Calculated properties

Within r2SCAN+rVV10, Cr2Se2IBr (P3m1) is found to have a mean atomic volume of 24.4 Å3/atom.
Within DFT (r2SCAN), thulium(III) sulfide (Pnma) (remark: 4f levels left out) is found to have a computed electronic band gap of 0.96 eV. As measured, Tm2S3 (cubic) has a band gap of 2.43 eV.
CrOsO4 (P21212) was studied in hybrid DFT (HSE06), where its computed electronic band gap equals 1.90 eV.
CrNi2Ga2 (Cmcm) was studied in DFT (r2SCAN), where its computed electronic band gap equals 0.00 eV.
Zr2Cr3Si5 (P-4m2) was studied in DFT (r2SCAN), where its ΔE_f equals -0.31 eV atom⁻¹.
Within r2SCAN+U, SrMnGa2O6 (C2/c) is found to have a ΔE_f of -2.35 eV atom⁻¹.
Within r2SCAN+rVV10, ZnRh2SiS6 (C2/m) is found to have a computed E_g^dir of 1.12 eV.
SrC2 (Pa-3) was studied in DFT (PBEsol), where its mean atomic volume equals 18.9 Å3/atom. Experimentally, SrC2 (I4/mmm) has a volume of 19.09 Å³/atom (diffraction).
Sc3Ni8Zn3Al2 (Pm-3m) was studied in DFT (r2SCAN), where its calculated density equals 6.82 g/cm³, its energy relative to competing phases equals 43 meV/atom, its cohesive energy E_c equals 4.27 eV atom⁻¹ and its DOS(E_F) equals 0.60 per eV per atom.
Bi2NiHfO6 (P21/c) was studied in HSE06+D3, where its largest atom-resolved magnetic moment equals 1.69 μ_B, its volume magnetization μ_0M equals 0.00 T and its min(E_non-FM) − E_FM equals -43 meV per magnetic atom.
Fe6CoGe (R-3m) was studied in DFT (r2SCAN), where its incompressibility equals 169 GPa.
LaFeN2 (I-42d) was studied in DFT (r2SCAN), where its largest atom-resolved magnetic moment equals 3.22 μ_B, its volume magnetization μ_0M equals 0.00 T and its min(E_non-FM) − E_FM equals -491.2 meV per magnetic atom.
Within DFT (r2SCAN), CaMnHf2Se6 (C2/m) is found to have a ΔE_f of -1.56 eV atom⁻¹.
LiMg8Mn2ScV3O15 (Cm) was studied in r2SCAN+U, where its ΔE_f equals -2.74 eV atom⁻¹.
Within hybrid DFT (HSE06), Li4NbO5 (P1) is found to have a computed electronic band gap of 5.27 eV.
indium vanadate(101) surface (I41/a) was studied in DFT (r2SCAN), where its surface energy γ equals 0.87 J/m².
Within DFT (r2SCAN), the (100) surface of Mn3PdP4 (P21/m) is found to have a WF of 4.81 eV.
Within DFT (r2SCAN), rock-salt CrN (Fm-3m) is found to have a shear elastic modulus of 193.5 GPa and a Young's modulus (Y) of 468 GPa. In the lab, CrN (Fm-3m) shows a Young's modulus of 400 GPa (B1-NaCl).
SrP3 (C2/m) was studied in DFT (r2SCAN), where its ΔE_f equals -0.78 eV atom⁻¹.
YCo(11-20) surface (P63/mmc) was studied in DFT (r2SCAN), where its surface energy γ equals 1.47 J/m².
Bi2CuAlS5 (Pnma) was studied in r2SCAN+rVV10, where its ΔE_f equals -0.66 eV atom⁻¹.
Within DFT (r2SCAN), VCu (P4/nmm) is found to have a calculated density of 7.55 g/cm³, an energy relative to competing phases of 12 meV/atom, a cohesive energy E_c of 4.27 eV atom⁻¹ and a DOS(E_F) of 0.60 per eV per atom.
CoGa2O5 (P-1) was studied in r2SCAN+U, where its ΔE_f equals -1.65 eV atom⁻¹.
Ga8Si (C2/m) was studied in DFT (r2SCAN), where its calculated density equals 5.52 g/cm³, its energy relative to competing phases equals 38 meV/atom, its cohesive energy E_c equals 3.00 eV atom⁻¹ and its DOS(E_F) equals 0.15 per eV per atom.
Within r2SCAN+U, NiIn2GeO6 (P21/c) is found to have a computed E_g^dir of 2.01 eV.
AgAu6Zn2Al (P21) was studied in r2SCAN+rVV10, where its calculated density equals 14.68 g/cm³, its energy relative to competing phases equals 38 meV/atom, its cohesive energy E_c equals 3.49 eV atom⁻¹ and its DOS(E_F) equals 0.24 per eV per atom.
Within r2SCAN+U, iron(II,III) oxide (P21/m) is found to have a calculated density of 4.98 g/cm³. Experimentally, Fe3O4 (inverse spinel, Fd-3m) has a density of 5.2 g/cm³.
C5N4 (R3c) was studied in derived from diffusion Monte Carlo on cohesion (with LDA's fixed nodes) and from the RPA on formation and cohesion (on r2SCAN's orbitals), where its RPA underestimate of E_coh equals 0.29 eV atom⁻¹.
MgGeBi2 (P3m1) was studied in r2SCAN+rVV10, where its calculated density equals 7.41 g/cm³, its energy relative to competing phases equals 46 meV/atom, its cohesive energy E_c equals 2.83 eV atom⁻¹ and its DOS(E_F) equals 0.09 per eV per atom.
Within hybrid DFT (HSE06), SrLa2Al2TiO9 (I4/mmm) is found to have a modulus of elasticity (HSE06) of 322 GPa, a modulus of rigidity from HSE06 of 131 GPa and a bulk modulus of elasticity of 202 GPa.
V4Pd5Cu (P4/m) was studied in DFT (r2SCAN), where its incompressibility equals 162 GPa.
Within DFT (r2SCAN), Cs3BI6 (P3) is found to have a calculated density of 3.94 g/cm³, an energy relative to competing phases of 86 meV/atom and a cohesive energy E_c of 2.64 eV atom⁻¹.